DFT results

1. SiC in R-3m: non-SCC DFTB (tight binding) mean atomic volume 11 A^3/atom; vs lab value: SiC (R3m): volume 10.36 Å³/atom (diffraction)
2. Ca6Ag6SbAsP4 in P-6: r2SCAN meta-GGA mean atomic volume 21 A^3/atom
3. In6Ga6S6Te5Se in P31m: PET-OMat-S+D3(BJ) (machine-learned potential) mean atomic volume 28 A^3/atom
4. Na2LiN3O6 in Imm2: MACE-MPA-0 (machine-learned potential) mean atomic volume 13 A^3/atom
5. α-quartz SiO2 in P3221: non-SCC DFTB (tight binding) mean atomic volume 12 A^3/atom; vs lab value: volume 12.58 Å³/atom (diffraction)
6. cubic perovskite KBiO3 in Pm-3m: r2SCAN meta-GGA mean atomic volume 15 A^3/atom
7. NaCl-type YSb: DFT (PBEsol) mean atomic volume 29 A^3/atom; vs lab value: volume 29.28 Å³/atom (diffraction)
8. hexagonal CdS: DFT (PBEsol) mean atomic volume 25 A^3/atom; vs lab value: volume 25.12 Å³/atom (diffraction)
9. Mg2Cd2SnSiO8 in Imm2: r2SCAN meta-GGA mean atomic volume 12 A^3/atom
10. RuNi3N in C2/m: DFT (PBE) mean atomic volume 11 A^3/atom
11. Zr3GeO8 in I-42m: rigid-ion Morse (force field) mean atomic volume 11 A^3/atom; vs lab value: volume 10.91 Å³/atom (diffraction)
12. AgPd3 in Pm-3m: EAM (force field) mean atomic volume 15 A^3/atom
13. Mg2CdZnO4 in Cm: MACE-MPA-0 (machine-learned potential) mean atomic volume 13 A^3/atom
14. HfSi2C3 in Cmc21: PET-OMat-S+D3(BJ) (machine-learned potential) mean atomic volume 12 A^3/atom
15. Au in Fm-3m: DFT (PBEsol) mean atomic volume 17 A^3/atom; vs lab value: volume 16.96 Å³/atom (diffraction)
16. Sn3PtSe8 in R-3m: PET-OMat-S (machine-learned potential) mean atomic volume 27 A^3/atom
17. cubic SiP2: PET-MAD-S 1.6 (machine-learned potential) mean atomic volume 16 A^3/atom; vs lab value: volume 15.28 Å³/atom (diffraction)
18. diamond-cubic Ge in Fd-3m: WC mean atomic volume 23 A^3/atom; vs lab value: volume 22.64 Å³/atom (298 K, diffraction)
19. ScHfZr2N in Cmc21: DFT (PBEsol) mean atomic volume 18 A^3/atom
20. Li3Al2GaO6 in C2/m: DFT (PBE) mean atomic volume 9 A^3/atom
21. NaLaSn2O6 in I-42m: r2SCAN meta-GGA (remark: doubtful) mean atomic volume 13 A^3/atom
22. Ca2CuO2Cl2 in I4/mmm: DFT-LDA mean atomic volume 15 A^3/atom; vs lab value: volume 15.99 Å³/atom (diffraction)
23. anti-Ruddlesden–Popper Ca4Bi2O: DFT (PBE) mean atomic volume 27 A^3/atom
24. cubic BaSnO3 in Pm-3m: AM05 mean atomic volume 14 A^3/atom; vs lab value: volume 13.87 Å³/atom (diffraction)